Calculations on Ra2TaMoO6 (space group #225) with r2SCAN+U yield a Ta–O nearest-neighbor distance of 2.01 angstrom, a Mo–O nearest-neighbor distance of 2.16 angstrom and a Ra–O nearest-neighbor distance of 2.94 angstrom. With r2SCAN meta-GGA, we obtain for MgVTeO6 (space group P-31c) a Vzz(Mg) of 0.92 ×10²¹ V/m², an asymmetry parameter η of the Mg EFG tensor of 0.59, an abs(CQ) for Mg of 4.41 MHz, a highest pure quadrupole resonance frequency of magnesium of 1.25 MHz, a Vzz(V) of 5.97 ×10²¹ V/m² and an asymmetry parameter η of the V EFG tensor of 0.18. Calculations on KZnSbS3 (space group #11) with r2SCAN+rVV10 yield a density of states effective mass for electrons of 2.0 m₀, a conduction band effective density of states Nc at 300 K of 6.8e+19 per cm³, a splitting between the lowest and second-lowest conduction bands of 0.39 eV, an effective mass of a hole (m*h) of 1.9 m₀, a hole DOS mass mdh of 6.9 m₀ and an effective density of states for holes at T = 300 K of 4.6e+20 per cm³. Measurements on Ca2SiO4 (P21/c) find a bulk modulus of 103 GPa (powder). Calculations on calcium orthosilicate (Ca2SiO4) (space group #15) with r2SCAN meta-GGA yield a band gap pressure coefficient of 117 meV/GPa, a calculated dE_g/d ln V of -8.27 eV, a calculated volume deformation potential of the minimum direct band gap of -8.27 eV and a hydrostatic bulk modulus of 71.0 GPa. Calculations on Ba4PI2Br (space group P2/m) with r2SCAN+rVV10 yield an absorption cross section per particle volume (C_abs/V) for a small sphere immersed in water, 400 to 700 nm of 10 μm²/μm³ and an absorption cross section per particle volume (C_abs/V) for a small sphere immersed in water, 700 to 1350 nm of 33 μm²/μm³. With r2SCAN meta-GGA, we obtain for MoCrP (space group #189) a fractional change in magnetic moment per fractional change in volume of 2.62 and a hydrostatic bulk modulus of 207 GPa. Calculations on TaCoB (space group #11) with r2SCAN meta-GGA yield a Co–B nearest-neighbor distance of 2.09 angstrom and a Ta–B nearest-neighbor distance of 2.39 angstrom. Calculations on Cs3(B12H12)I (space group #166) with r2SCAN meta-GGA yield an energy spacing of the two uppermost valence bands of 0.00 eV. With r2SCAN meta-GGA, we obtain for Y2NiAu3Al4 (space group #115) a volume of 19 Å³/atom. With r2SCAN+rVV10, we obtain for TiGeSe3 (space group #2) a volume of 23 Å³/atom. With r2SCAN meta-GGA, we obtain for Sc6RhAs2 (space group #189) a Curie temp. of 351 K, a mean-field ordering temperature of 467 K, a Curie–Weiss temperature of 467 K and an energy width of the spin-wave spectrum of 294 meV. With r2SCAN meta-GGA, we obtain for Sr2ZrIrO6 (space group #14) an abs(CQ) for Zr of 2.25 MHz and a highest pure quadrupole resonance frequency of zirconium of 0.629 MHz. Calculations on KMg3(CO3)4 (space group #155) with r2SCAN meta-GGA yield a density of states at the Fermi level of 0.35 per eV per atom. Calculations on LaPd2Sn2 (space group #11) with r2SCAN meta-GGA yield a hyperbolic spectral bandwidth Δ(ħω) of 0.00 eV and an absorptive part ε2 of the interband dielectric function averaged from 800 to 2500 nm of 29. Calculations on RbAgCoBr4 (space group #11) with r2SCAN+U+rVV10 yield an energy above the convex hull of 28 meV/atom and a calculated density of 4.53 g/cc. With r2SCAN meta-GGA, we obtain for CrNi3P4 (space group #6) a bulk modulus of 138 GPa. With r2SCAN meta-GGA, we obtain for MoRh7 (space group #225) an unscreened plasma frequency of 6.79 eV, a √⟨v_F²⟩ of 4.99 ×10⁵ m/s and a ρ0λ product of 5.75 ×10⁻¹⁶ Ω m². With r2SCAN meta-GGA, we obtain for Sc2AgSn (space group #225) a mean Bader charge on scandium atoms of 1.39 e, a mean Bader charge on silver atoms of -1.11 e and a mean Bader charge on tin atoms of -1.66 e. With r2SCAN meta-GGA, we obtain for Y2Au4Al (space group #166) an interband imaginary permittivity ε″ at 0.5 eV of 64, an interband imaginary permittivity ε″ at 0.75 eV of 54, an interband imaginary permittivity ε″ at 1 eV of 37, an interband imaginary permittivity ε″ at 1.25 eV of 28, an interband imaginary permittivity ε″ at 1.5 eV of 21 and an interband imaginary permittivity ε″ at 2 eV of 13. With r2SCAN+rVV10, we obtain for C8H8N2O4S2 (space group #14) an energy spacing of the two uppermost valence bands of 0.00 eV. With r2SCAN meta-GGA, we obtain for K2Cu3US5 (space group Cmcm) a Cu–S nearest-neighbor distance of 2.32 angstrom, a U–S nearest-neighbor distance of 2.64 angstrom and a K–S nearest-neighbor distance of 3.22 angstrom. Calculations on C8H12ClN3O3S (space group #4) with r2SCAN+rVV10 yield a conduction-band effective mass of 8.70 m₀. Calculations on Tm3Rh3Ga8 (space group #71) with r2SCAN meta-GGA yield a volume of 17 Å³/atom. With r2SCAN+rVV10, we obtain for Ti2TeS6 (space group #12) a heat of formation of -1.0 eV/atom.